First-principles data

| compound | symmetry | case | experiment | method | remark | result |
|---|---|---|---|---|---|---|
| WNi3Mg2 | P4/mmm | - | - | optB88-vdW | - | cell volume per atom 13.6 A^3/atom |
| CsRbSn2O3 | No. 5 | - | - | MACE-MPA-0 (machine-learned potential) | - | lowest zone-centre optic mode frequency (negative when imaginary) 41.60 cm⁻¹ |
| Mg2ZrO4 | No. 74 | - | - | HSE | - | calculated band-gap energy 5.51 eV |
| ordered InSbS1.5Se1.5 | No. 160 | on the lattice of Bi2Sb2S3Se3 | - | PET-OMAD-S+D3(BJ) (machine-learned potential) | without LO-TO splitting | top zone-centre optical mode 269 cm⁻¹ |
| AgBr | P42/mnm | - | AgBr (Fm-3m): electronic permittivity = 4.6, refractive index = 2.2318 (at 671 nm, 299 K) | GGA-PBEsol | doubtful | average ε_∞ 4.618; directionally averaged long-wavelength refractive index 2.149 |
| ordered CaAl1.5Ga0.5Te4 | No. 6 | - | - | r²SCAN | - | ε(0) 13.8 |
| KCuS | No. 194 | - | - | MACE-MPA-0 (machine-learned potential) | - | formation energy -0.71 eV/atom |
| Pt2AuHg3 | P4/mmm | at 3 GPa | - | GGA-PBEsol | - | cell volume per atom 17.4 A^3/atom |
| Li2SrSnTe3Se | No. 8 | - | - | r²SCAN | - | formation energy -1.09 eV/atom |
| MnCo5P | No. 123 | - | - | MACE-MPA-0 (machine-learned potential) | - | formation energy -0.14 eV/atom |
| dicalcium cuprate | No. 71 | -3% uniaxial strain along [100] | unstrained Ca2CuO3 (Immm): volume = 12.56 Å³/atom (diffraction) | HSEsol | - | cell volume per atom 11.8 A^3/atom |
| MoAgNi2 | No. 119 | on the lattice of MoRuNi2 | - | r²SCAN | - | product of resistivity and electron mean free path, averaged over directions 9.824 10⁻¹⁶ Ω m²; ρλ figure of merit for basal-plane transport 7.686 10⁻¹⁶ Ω m²; ρλ along the c-axis 22.13 10⁻¹⁶ Ω m² |